PET-MAD-S 1.6 (machine-learned potential) predicts that GaInTe₂ (I4/mcm, no. 140) has a heat of formation of -0.37 eV per atom.

DFT-PBEsol predicts that GeO₄Si (P2₁, no. 4) ((001) biaxial strain, ε = -0.75%) (remark: doubtful) has a ⟨d_NN⟩ of 1.678 Å, a minimum first-shell distance around Ge of 1.760 Å and a longest center-to-vertex distance in the Ge coordination polyhedron of 1.772 Å.

DFT-PBEsol predicts that La₂O₉Sn₃Sr (P3̄m1, no. 164) (at a pressure of 2.5 GPa) has a relative change in volume ΔV/V_0 of -2.452 %.

DFT-PBE gives As₂Cu₃K₃ (R3̄m, no. 166) a volume of 25.4 Å³/atom.

In experiments on unstrained FeAl2O4 (Fd-3m), the volume is 9.69 Å³/atom (diffraction). MACE-MPA-0 (machine-learned potential) predicts that FeAl2O4 (Fd-3m) (-2% uniaxial strain along [110]) has a volume of 10.0 Å³/atom.

DFT-PBEsol gives EuLaO₃ (P3m1, no. 156) an a-axis lattice constant of 3.827 Å, a lattice constant c of 5.924 Å, a density ρ of 7.491 g/cm^3 and a ⟨d_NN⟩ of 2.368 Å.

RPBE gives Co₃Li₄O₈Ta (R3̄m, no. 166) (uniaxial [0001] strain of -4.5%) a maximum local spin moment of 2.680 μB.

As measured, HgSe (F-43m) has a shear modulus of 14.8 GPa (isotropic average of measured elastic constants). MACE-MPA-0+D3(BJ) (machine-learned potential) predicts that wurtzite HgSe has a Hill shear modulus of 9.63 GPa, a VRH-averaged elastic modulus E of 26.92 GPa, a C11 of 56.52 GPa, a C12 of 41.20 GPa, a C13 of 32.50 GPa and a C33 of 72.41 GPa.

PBE+D3(BJ)+U gives Br₆CeLa (P6̄, no. 174) (uniaxial [112̄0] strain of -1%) a maximum local spin moment of 0.991 μB.

As measured, unstrained Ga0.5In0.5P (CuPt-ordered, R3m) has a band gap of 1.85 eV (298 K, ordered alloy, smallest gap observed). PBE+D3(BJ) gives CuPt-ordered GaInP₂ (R3m, no. 160) ((0001) biaxial strain, ε = +1.5%) a calculated E_g (direct) of 0.543 eV.

rigid-ion Morse (force field) predicts that Sr2TiSnO6 (P4/mmm) (P4/mmm order with 67% unlike pairs) has a volume of 12.8 Å³/atom.

DFT-PBE gives Ga₆TiW (C2/m, no. 12) a volume of 15.6 Å³/atom.

DFT-PBE predicts that Heusler Co₂FeIn (Fm3̄m, no. 225) has an avg. Fermi velocity v_F of 5.805 10⁵ m/s and a maximum local spin moment of 2.821 μB.

DFT-PBE predicts that C₃Ge₃Si₅Sn (P3m1, no. 156) has an a-axis lattice constant of 3.603 Å, a lattice constant c of 18.00 Å, a density ρ of 4.210 g/cm^3 and a ⟨d_NN⟩ of 2.083 Å.

DFT-PBE predicts that Hf2Ti2CN3 (R3m) has a calculated bandgap energy of 0.00 eV.

DFT (LDA) predicts that CoMn (R-3m) (remark: doubtful) has a DOS near E_F (about ±0.2 eV) of 1.621 states/eV per atom and an avg. Fermi velocity v_F of 3.282 10⁵ m/s.